DFT results

compound	symmetry	functional	remark	formation energy from the elements [eV per atom]	measured
Pt₃NiS₈	R-3m	LDA	doubtful: it includes the strain energy of another functional's geometry	-0.52	-
MgY2Ga2	P4/mbm	PET-OMAD-S (machine-learned potential)	-	-0.60	-
HfSe₂	Pca2₁	HSE06	-	-1.34	-
Au₃InSb₂	I4/mmm	HSE06	doubtful: it includes the strain energy of another functional's geometry	-0.05	-
In₃Ga₅Al₂P₆As₄	C2	LDA	doubtful: it includes the strain energy of another functional's geometry	-0.33	-
Ba₃ZnInGe₂	C2/c	HSE06	doubtful: it includes the strain energy of another functional's geometry	-0.53	-
RbKAgAs	P21/m	MACE-MPA-0 (machine-learned potential)	-	-0.38	-
Mg₃ZnIn₄As₄Se₄	R3m	r2SCAN	-	-0.79	-
Ba₂SrIrO₆	C2/m	MS0	doubtful: it includes the strain energy of another functional's geometry	-2.22	-
MnIr₂Al₄	R-3m	rev-vdW-DF2	doubtful: it includes the strain energy of another functional's geometry	-0.72	-
RbK2TeH	P4/mmm	PET-OMat-S (machine-learned potential)	-	-0.69	-
Co8SiGe3	Pm	SevenNet-l3i5 (machine-learned potential)	-	-0.25	-
Ag₆Cu	Immm	r2SCAN	doubtful: a reported test of magnetic order or of stability may not show what is said of it	0.05	-
C7NH3S	P1	optB88-vdW	doubtful: it includes the strain energy of another functional's geometry	0.01	-
NbV₄Mn₅	P4/mmm	SevenNet-l3i5 (machine-learned potential)	-	-0.28	-
Nb₄GaC₂P	P-6m2	PBEsol	-	-0.76	-
NbRh₈	I4/mmm	PBEsol	-	-0.22	-
Hf₄Zr₂MnZn₅	Cm	optPBE-vdW	doubtful: it includes the strain energy of another functional's geometry	-0.22	-
AlB2-type ZrB2	P6/mmm	optB88-vdW	doubtful: it includes the strain energy of another functional's geometry	-1.01	formation enthalpy -73.8 kcal/mol (298 K)
TiNb₂Si₂	P4/mbm	PBEsol	-	-0.83	-
RuRhPt₂Al₄	P4mm	r2SCAN+SOC	doubtful: it includes the strain energy of another functional's geometry	-0.99	-
SnPtO₄	Cmmm	LDA	doubtful: it includes the strain energy of another functional's geometry	-1.46	-
ZrRu	Cmcm	PBEsol	-	-0.50	ZrRu (Pm-3m): formation enthalpy -137 kJ/mol (calorimetry)
CaLaNiCu	Amm2	PET-OMat-S (machine-learned potential)	-	-0.22	-
Hf₂ZrCoNi₂Al₃	Amm2	r2SCAN	-	-0.61	-
Sr₂BiSbO₂S₃	Cm	BLYP	doubtful: it includes the strain energy of another functional's geometry	-1.57	-
LiNbSO	C2/m	r2SCAN	-	-1.92	-
CaLa₅	P4/mmm	PBEsol	-	0.02	-
PdNi₅	P-62m	r2SCAN	doubtful: it includes the strain energy of another functional's geometry	0.08	-
Y₆MnAs₂	P-62m	PBEsol	-	-0.64	-
MgZn₃Se₂S₂	Cmm2	PET-OMat-S (machine-learned potential)	-	-0.89	-
Fe₂Si₈As₃P₅	P1	r2SCAN	-	-0.20	-